Computed values

Crystal; Symmetry; Theory; Result; experimental value
Ga₂Ca₅As₆; Pbam, no. 55; r2SCAN+rVV10; mean atomic volume 24 A^3/atom; volume 23.90 Å³/atom (diffraction)
In₂CuBa₈; C2/m, no. 12; r2SCAN+rVV10; calculated bandgap energy 0.0 eV; -